Ga3AlN4 in No. 121, -4.5% strain applied along the [001] axis by GFN1-xTB (tight binding) => strain energy per atom 7.943 meV atom⁻¹, uniaxial stress (tension positive) -4.294 GPa
Mo2AsP in Pmn21 by PBEsol => lowest optical phonon frequency at Γ (imaginary shown as negative) 139.8 1/cm, dimensionless electron–phonon coupling λ_el-ph 0.429, electron mean free path at 300 K 3.837 nm
TiNi3In2 in No. 123 by PBEsol => DOS within ~0.2 eV of E_F 0.382 states/eV per atom, G_H 56.33 GPa, isotropic Young's modulus in the Voigt–Reuss–Hill (VRH) scheme 149.8 GPa, second-order elastic constant C11 198.1 GPa, second-order elastic constant C12 139.7 GPa, second-order elastic constant C13 109.6 GPa
AlYSn2 in No. 139 by r²SCAN => lowest optical phonon frequency at Γ (imaginary shown as negative) 45.77 1/cm, ρ_ab (phonon-limited, 300 K) 17.40 micro-ohm cm, phonon contribution to the c-axis resistivity at 300 K 26.60 micro-ohm cm, dimensionless electron–phonon coupling λ_el-ph 0.593, electron mean free path at 300 K 7.939 nm
α-N in No. 205 by DD-r2SCANH => computed smallest direct gap 14.88 eV [observed: N2 (Pa-3): optical gap 8.5 eV (film, 6 K, VUV absorption)]
Pd2AgZn in Fm-3m by GAM => DOS within ~0.2 eV of E_F 0.203 states/eV per atom, average Fermi velocity 9.136 10⁵ m/s
Ag2AlBSe4 in No. 82 by LDA (remark: doubtful: it includes the strain energy of another functional's geometry) => enthalpy of mixing ΔH_mix from the I-42d end members AgAlSe2 and AgBSe2 4.954 meV atom⁻¹
TiTaCo2Si2 in No. 38 by r2SCAN+SOC => DOS within ~0.2 eV of E_F 0.659 states/eV per atom
Cu2HgSiSSe3 in No. 8 by r²SCAN => hole effective mass m_h* harmonically averaged over directions 0.267 m_0
HfPd2O6 in No. 162 by PBEsol => average volume per atom 11.1 Å³/atom
CaO in No. 194, ε_biax = +1.5% in the (0001) plane by LDA => lowest optical phonon frequency at Γ (imaginary shown as negative) 185.7 1/cm, mean high-frequency relative permittivity 3.942, polarization-averaged long-wavelength refractive index 1.985, optical birefringence (extraordinary minus ordinary) 0.040 [observed: unstrained CaO (Fm-3m): electronic permittivity 3.28 (square of refractive index, labelled sodium D line); unstrained CaO (phase not stated): refractive index 1.837 (at 589 nm, made by fusion)]
La2PSb in R-3m by HSE06 => average volume per atom 31.0 Å³/atom
Al2PAs in No. 156 by HSE06 => computed smallest direct gap 2.654 eV
Zn2SSe in P3m1 by Stillinger-Weber (force field) => average volume per atom 21.4 Å³/atom
WPd2 in No. 71 by LDA => average volume per atom 14.3 Å³/atom
CaCu5 in No. 216, fixed LaCu5 cell by HSE06 => computed bandgap 0.00 eV
InN in F-43m, +1.6% biaxial strain in the (001) plane by PBEsol => average volume per atom 15.6 Å³/atom [observed: unstrained InN (P63mc): volume 15.39 Å³/atom (diffraction)]
Nb2TiAlC2 in P63mc by rev-vdW-DF2 => computed bandgap 0.00 eV
K2TlIn3Br6 in No. 5 by revTPSS (remark: doubtful: it includes the strain energy of another functional's geometry) => formation energy from the elements -1.07 eV per atom
Sr2AuZn in No. 160 by HSEsol => computed bandgap 0.00 eV
CaMo2O4 in No. 141 by rSCAN (remark: doubtful: it includes the strain energy of another functional's geometry) => formation energy from the elements -2.24 eV per atom
Cd3ZnTe3S in No. 25, -2% strain applied along the [001] axis by PBEsol => strain energy per atom 0.979 meV atom⁻¹, uniaxial stress (tension positive) -0.512 GPa
Mn3FeNi2 in No. 123, ε_biax = +1.5% in the (110) plane by BLYP (remark: doubtful: the cells may be in different spin or electronic states, so their differences needn't come from the stated change) => DOS within ~0.2 eV of E_F 0.841 states/eV per atom, spin polarization near E_F 10.50 %, largest local magnetic moment (spin contribution) 3.467 μ_B
Hg2Cd3S4Se in R3m by r²SCAN => average volume per atom 26.3 Å³/atom